Bi2SSe2 in Pnma was studied in HSE06, where its lattice constant a equals 12.05 Å, its lattice constant b equals 4.076 Å, its lattice constant c equals 11.44 Å, its density equals 7.187 g/cm³, its mean distance to the nearest neighbour equals 2.705 Å and its shortest distance between two atoms equals 2.668 Å. Within HSE06, the (001) surface of Ta2WO6 in P42/mnm (12.7 Å film) is found to have a work function of 3.73 eV. Si substituting for Sb in Au2Sb in P63/mmc (1 in 8) was studied in rMS-RPBEl (remark: doubtful: it includes the strain energy of another functional's geometry), where its substitution energy equals 0.41 eV. Na5HCl4 in C2/m was studied in PBEsol, where its volume equals 20.7 Å³ per atom. Cd_Al in Ni3CuAl4 in Im-3m (1 of 16 replaced) was studied in optPBE-vdW, where its density of states within about 0.4 eV of the Fermi level equals 0.377 states/eV per atom. the (0 0 1) NiZnAs surface in P4/nmm (5.5 Å thick film) was studied in r²SCAN, where its surface energy equals 0.96 J/m². TiTaIr2 in P4/mmm was studied in vdW-DF-cx, where its density of states within about 0.4 eV of the Fermi level equals 0.614 states/eV per atom. Ga2Mg3Bi3 in Fmmm was studied in PET-MAD-S 1.6 (machine-learned potential) (remark: doubtful: the cell and its end members may not have kept one structure), where its energy of mixing from GaBi3 and GaMg3 in the Pm-3m structure equals -56.58 meV/atom. Within PBEsol, the (100) surface of Nb7Ru in I4/mmm (11.4 Å film) (remark: doubtful) is found to have a density of states within about 0.2 eV of the Fermi level of 0.853 states/eV per atom. Ga_Mg× in Mg2AgGa8 in P4/mmm (supercell size: 33 atoms, reference: pure elements) was studied in r²SCAN+SOC (remark: doubtful: it includes the strain energy of another functional's geometry), where its formation energy equals 0.78 eV. Ga_Si in Co2AlSi2 in P-3m1 (1 of 18 replaced) was studied in r²SCAN, where its lattice constant a equals 3.899 Å, its lattice constant c equals 4.597 Å, its mean distance from the doped site to its 11 nearest neighbours equals 2.583 Å and its change in volume per atom equals 0.607 %. Within MS-PBEl, the (100) surface of IrB2 in Pmmn (7.8 Å film) is found to have a calculated band gap of 0.00 eV. Within HSE12s, Li2EuGeS4 in I-42m is found to have a calculated widest gap near the Fermi level of 2.980 eV, a calculated gap between filled and empty levels of 2.980 eV and a largest spin moment on one atom of 6.976 μB. Experiment gives it a band gap of 2.54 eV. Within PBEsol, CaFe4Sb12 in Im-3 is found to have a lattice constant a of 9.063 Å. Experiment gives CaFe4Sb12 (Im-3) a = 9.171 Å (skutterudite). LiAg3Ru2O6 in C2/m was studied in PBEsol+SOC, where its net magnetic moment equals 0.33 μB per atom. Within LDA, the (11-20) Fe6Co surface in R-3 (10.5 Å thick film) is found to have a net magnetic moment of 2.33 μB per atom. Va_Pt× (site 2 of 3) in a sheet of V2Pt3S3Se7 (30-atom simulation cell) was studied in HSE06, where its calculated widest gap near the Fermi level equals 1.090 eV, its calculated gap between filled and empty levels equals 1.090 eV, its net spin moment of the cell equals 4 μB and its largest spin moment on one atom equals 1.224 μB. Within r²SCAN+SOC, Mo_Cr× in Mo4Cr in I4/m (Mo-rich case, periodic cell with 25 atoms) (remark: doubtful: it includes the strain energy of another functional's geometry) is found to have a formation energy of 0.11 eV. Within r²SCAN-L, Au_Zr× in ZrAuGa in P3m1 (54-atom simulation cell) is found to have a density of states within about 0.4 eV of the Fermi level of 0.377 states/eV per atom. Within PET-OMat-S (machine-learned potential), Mg_Co in TiCoSi in P-62m (1 of 9 replaced) is found to have a substitution energy of 1.67 eV. Within HSE12s, the (0 0 1) Sr4Ag surface in I4/m (8.1 Å thick film) is found to have a calculated band gap of 0.00 eV. As_Si (next to 5 Ni, 2 Pd and 2 Pt) in PtPd2Ni5Si4 in Pm (1 of 8 replaced) was studied in optB86b-vdW, where its density of states within about 0.4 eV of the Fermi level equals 0.257 states/eV per atom. Within r²SCAN, Ti substituting for V in Ag3VSe4 in Pmn21 (1 in 4) is found to have a lattice constant a of 8.043 Å, a lattice constant b of 7.153 Å, a lattice constant c of 7.048 Å, a mean distance from the doped site to its 4 nearest neighbours of 2.398 Å and a change in volume per atom of 0.214 %. Te_S in Ag2HgSiSSe3 in Cm (1 of 4 replaced) was studied in LDA, where its substitution energy equals 0.93 eV. the (1 0 0) Re3Ru surface in Imm2 (5.5 Å thick film) was studied in r²SCAN, where its density of states within about 0.2 eV of the Fermi level equals 0.884 states/eV per atom. A (11-20) film of Pt2Ag (about 12 Å thick ({110} on the underlying cubic axes), with Li for the outermost Ag) was studied in PBEsol, where its density of states within about 0.2 eV of the Fermi level equals 1.138 states/eV per atom. Within PBEsol, the (1 0 0) CaRu2GeAs surface in I4mm (6.3 Å thick film) is found to have a surface energy of 1.82 J/m². Within r²SCAN, the (0 1 0) La6Co2N surface in C2/m (7.7 Å thick film) (remark: doubtful: it includes the strain energy of another functional's geometry) is found to have a surface energy of 0.59 J/m². Within AM05, Va_Rh× in ZrRhZnIn in F-43m (supercell size: 32 atoms, reference: pure elements) (remark: doubtful: it includes the strain energy of another functional's geometry) is found to have a formation energy of 2.30 eV. the (0 1 0) Sr2CeO4 surface in Pbam (15.4 Å thick film) was studied in PBEsol, where its electron affinity equals 1.91 eV. Mn substituting for Ru in MgRu2Ge2 in I4/mmm (1 in 10) was studied in r²SCAN+rVV10, where its density of states within about 0.4 eV of the Fermi level equals 0.405 states/eV per atom, its spin polarisation near the Fermi level equals -8.23 %, its net spin moment of the cell equals 3.364 μB and its largest spin moment on one atom equals 3.640 μB. Within HSE06, K2IrF6 in P-3m1 is found to have a calculated widest gap near the Fermi level of 2.503 eV, a calculated gap between filled and empty levels of 1.948 eV and a largest spin moment on one atom of 0.797 μB.